Calculated properties

crystal  symmetry  case  theory  remark  result  observed
tetragonal TiPbO3  -  -  SCAN  doubtful: it relaxed to a cell whose proportions differ from the given one's by over 8%  shear modulus (Hill average) 51.10 GPa; Young's modulus (Hill average) 128.0 GPa; elastic constant C11 252.6 GPa; elastic constant C12 97.29 GPa; elastic constant C13 75.98 GPa  Young's modulus 81 GPa (298 K), C11 235 GPa (single crystal, Brillouin scattering), C12 101 GPa (Brillouin scattering), C13 77 GPa (single crystal, Brillouin scattering)
cubic GeS  Fm-3m  -  r2SCAN  -  shear modulus (Hill average) 51.87 GPa; Young's modulus (Hill average) 124.1 GPa; elastic constant C11 183.5 GPa; elastic constant C12 10.32 GPa; elastic constant C44 36.31 GPa; Poisson's ratio (Hill average) 0.196  -
orthorhombic MgCaAsCl  Pmm2  -  SevenNet-0 (machine-learned potential)  -  shear modulus (Hill average) 15.40 GPa; Young's modulus (Hill average) 40.72 GPa; Poisson's ratio (Hill average) 0.322; longitudinal speed of sound in a polycrystal 4.519 km/s; transverse speed of sound in a polycrystal 2.315 km/s; elastic Debye temperature 263.2 K  -
hexagonal SiGe  P6_3/mmc  -  SevenNet-l3i5 (machine-learned potential)  -  shear modulus (Hill average) 22.37 GPa; Young's modulus (Hill average) 61.85 GPa; energy relative to the Cm structure 253.5 meV/atom  -
tetragonal Sn2LaRbO6  P4/mmm  -  SevenNet-l3i5 (machine-learned potential)  -  shear modulus (Hill average) 83.83 GPa; Young's modulus (Hill average) 210.7 GPa; elastic constant C11 260.7 GPa; elastic constant C12 80.61 GPa; elastic constant C13 84.47 GPa; elastic constant C33 281.1 GPa  -
monoclinic S3Cl2  P2_1/c  -  SevenNet-l3i5+D3(BJ) (machine-learned potential)  -  shear modulus (Hill average) 7.92 GPa; Young's modulus (Hill average) 20.17 GPa; Poisson's ratio (Hill average) 0.274  -
cubic CrMnGe2  Fm-3m  -  LDA  doubtful  shear modulus (Hill average) 32.52 GPa; Young's modulus (Hill average) 92.30 GPa; Poisson's ratio (Hill average) 0.419; longitudinal speed of sound in a polycrystal 5.228 km/s; transverse speed of sound in a polycrystal 1.949 km/s; elastic Debye temperature 285.8 K  -
rhombohedral HgZnSTe  R3m  -  PBE  doubtful  shear modulus (Hill average) 18.16 GPa; Young's modulus (Hill average) 48.14 GPa; elastic constant C11 74.29 GPa; elastic constant C12 33.26 GPa; elastic constant C13 28.16 GPa; elastic constant C33 86.02 GPa  -
wurtzite HgTe  P63mc  on the lattice of CdTe  PBEsol  -  shear modulus (Hill average) 13.41 GPa; Young's modulus (Hill average) 36.53 GPa; elastic constant C11 62.95 GPa; elastic constant C12 38.57 GPa; elastic constant C13 29.72 GPa; elastic constant C33 75.01 GPa  unstrained HgTe (F-43m): shear modulus 14.6 GPa (290 K, Hill average from single-crystal stiffnesses), Young's modulus 39.4 GPa (290 K, Hill average from single-crystal stiffnesses)
orthorhombic HgSr2P2  Ibam  -  PET-OMat-S (machine-learned potential)  -  shear modulus (Hill average) 18.68 GPa; Young's modulus (Hill average) 49.31 GPa  -
cubic RuFe  Pm-3m  -  MACE-MPA-0 (machine-learned potential)  -  shear modulus (Hill average) 93.94 GPa; Young's modulus (Hill average) 245.4 GPa; elastic constant C11 259.9 GPa; elastic constant C12 186.5 GPa; elastic constant C44 172.7 GPa; Poisson's ratio (Hill average) 0.306  -
face-centered cubic Mg  -  -  MEAM (force field)  -  shear modulus (Hill average) 18.29 GPa; Young's modulus (Hill average) 47.06 GPa; energy relative to the R-3m structure 5.48 meV/atom; Poisson's ratio (Hill average) 0.287; longitudinal speed of sound in a polycrystal 5.928 km/s; transverse speed of sound in a polycrystal 3.242 km/s  Mg (P63/mmc): shear modulus 16.5 GPa (298 K), Young's modulus 44.8 GPa (cast), Poisson's ratio 0.29 (>99% pure), longitudinal speed of sound 5.74 km/s, transverse speed of sound 3.05 km/s (polycrystal, 295 K)
β-InSe  P6_3/mmc  P = 2 GPa  PET-OMat-S+D3(BJ) (machine-learned potential)  -  shear modulus (Hill average) 18.64 GPa; Young's modulus (Hill average) 48.91 GPa; elastic constant C11 73.72 GPa; elastic constant C12 32.18 GPa; elastic constant C13 24.29 GPa; elastic constant C33 80.98 GPa  -
MnTe2  Pa-3  -  PET-OMat-S (machine-learned potential)  -  shear modulus (Hill average) 50.74 GPa; Young's modulus (Hill average) 120.1 GPa; elastic constant C11 154.0 GPa; elastic constant C12 17.93 GPa; elastic constant C44 41.63 GPa; Poisson's ratio (Hill average) 0.184  -
Hf2TiNiSi4  Pm  -  MACE-MPA-0 (machine-learned potential)  -  shear modulus (Hill average) 54.30 GPa; Young's modulus (Hill average) 144.8 GPa; Poisson's ratio (Hill average) 0.333; longitudinal speed of sound in a polycrystal 5.259 km/s; transverse speed of sound in a polycrystal 2.629 km/s; elastic Debye temperature 354.3 K  -
monoclinic TiZr2NbSi4  Pm  -  SevenNet-0 (machine-learned potential)  -  shear modulus (Hill average) 61.30 GPa; Young's modulus (Hill average) 161.8 GPa  -